{"compound": "L12 Fe3Pt", "space_group": "Pm-3m", "system": "+1% biaxial strain in the (001) plane", "method": "PBE", "volume [Å³/atom]": 13.0, "measured": "unstrained Fe3Pt (Pm-3m): volume 14.49 Å³/atom (diffraction)"}
{"compound": "3R-tungsten disulphide", "space_group": "R3m", "method": "optB88-vdW", "volume [Å³/atom]": 18.3, "measured": "volume 17.74 Å³/atom (diffraction)"}
{"compound": "SnCs2GeI6", "space_group": "P4/m", "method": "SevenNet-l3i5 (machine-learned potential)", "volume [Å³/atom]": 46.1}
{"compound": "AlGa2N3", "space_group": "P3m1", "method": "PBE", "volume [Å³/atom]": 11.4}
{"compound": "Os2LiK2O6", "space_group": "R-3", "method": "PBE", "volume [Å³/atom]": 14.3}
{"compound": "BiSbSeTe2", "space_group": "P21/m", "system": "under biaxial strain of +2.4% in the (010) plane", "method": "SevenNet-0+D3(BJ) (machine-learned potential)", "volume [Å³/atom]": 31.7}
{"compound": "SnPbSe2", "space_group": "P4mm", "method": "LDA", "volume [Å³/atom]": 25.6}
{"compound": "Si2GeO6", "space_group": "C222", "system": "under biaxial strain of -2% in the (001) plane", "method": "rigid-ion Morse (force field)", "volume [Å³/atom]": 14.6}
{"compound": "WVO5", "space_group": "I4mm", "system": "at 20 gigapascals", "method": "PBEsol", "volume [Å³/atom]": 14.1}
{"compound": "Al2RuCo", "space_group": "Fm-3m", "method": "PBE", "volume [Å³/atom]": 12.6}
{"compound": "Nb2Zr7", "space_group": "P-6m2", "method": "PET-MAD-S 1.6 (machine-learned potential)", "volume [Å³/atom]": 22.0}
{"compound": "Co7Hf4Ge6", "space_group": "Im-3m", "method": "PET-OMAD-S (machine-learned potential)", "volume [Å³/atom]": 13.7}
{"compound": "Mg4S3Te", "space_group": "P3m1", "method": "r2SCAN", "volume [Å³/atom]": 25.0}
{"compound": "Sn2SSe2Te", "space_group": "P3m1", "method": "PBE+D3(BJ)", "volume [Å³/atom]": 25.6}
{"compound": "Bi4Ti3O12", "space_group": "C2/m", "system": "at 8 GPa", "method": "PET-MAD-S 1.6 (machine-learned potential)", "volume [Å³/atom]": 12.0, "measured": "Bi4Ti3O12 (Fmmm) at ambient pressure: volume 12.97 Å³/atom (diffraction)"}
{"compound": "FeNiTe2", "space_group": "P-3m1", "method": "MACE-MPA-0 (machine-learned potential)", "volume [Å³/atom]": 18.7}
{"compound": "Bi2MnSr", "space_group": "I-4m2", "method": "PBEsol", "volume [Å³/atom]": 28.3, "measured": "Bi2MnSr (I4/mmm): volume 30.32 Å³/atom (diffraction)"}
{"compound": "MoSTe", "space_group": "R3m", "method": "optB88-vdW", "volume [Å³/atom]": 21.9}
{"compound": "SnPb", "space_group": "I-4m2", "method": "PET-MAD-S 1.6 (machine-learned potential)", "volume [Å³/atom]": 30.3}
{"compound": "Mo2HfN3", "space_group": "P-3m1", "method": "PBE", "volume [Å³/atom]": 10.7}
{"compound": "SnPb4S3Se2", "space_group": "I4mm", "method": "r2SCAN", "volume [Å³/atom]": 27.5}
{"compound": "CoPd", "space_group": "P-6m2", "method": "PBEsol", "volume [Å³/atom]": 12.7}
{"compound": "LiAgH2O2", "space_group": "Pm", "system": "at 16 gigapascals", "method": "PET-OMat-S (machine-learned potential)", "volume [Å³/atom]": 8.4}
{"compound": "NaNbO3", "space_group": "R3c", "system": "-1.5% uniaxial strain along [0001]", "method": "vdW-DF2", "volume [Å³/atom]": 12.7, "measured": "unstrained NaNbO3 (R3c): volume 11.93 Å³/atom (84 K, diffraction)"}
{"compound": "SnGe", "space_group": "C2/m", "system": "under biaxial strain of +4.5% in the (010) plane", "method": "LDA", "volume [Å³/atom]": 22.7}
{"compound": "Pt4CuAl10", "space_group": "I4/mmm", "method": "SevenNet-l3i5 (machine-learned potential)", "volume [Å³/atom]": 17.3}
{"compound": "TiZrBa2O6", "space_group": "Fm-3m", "system": "under uniaxial strain of -1.5% in the [111] direction", "method": "PBE", "volume [Å³/atom]": 13.9}
{"compound": "Hf2BaSrO6", "space_group": "Fm-3m", "method": "PBE", "volume [Å³/atom]": 14.5}
{"compound": "iron palladium (FePd)", "space_group": "Pm-3m", "method": "MEAM (force field)", "remark": "not the ground state", "volume [Å³/atom]": 13.1}
{"compound": "NbW2HfO8", "space_group": "P2/m", "method": "PBEsol", "volume [Å³/atom]": 11.6}
{"compound": "ZrTa4C5", "space_group": "R-3m", "system": "at 10 GPa", "method": "PBE", "volume [Å³/atom]": 11.2}
{"compound": "AgGaSeTe", "space_group": "Cc", "system": "-2.4% biaxial strain in the (001) plane", "method": "MACE-MPA-0 (machine-learned potential)", "volume [Å³/atom]": 28.3}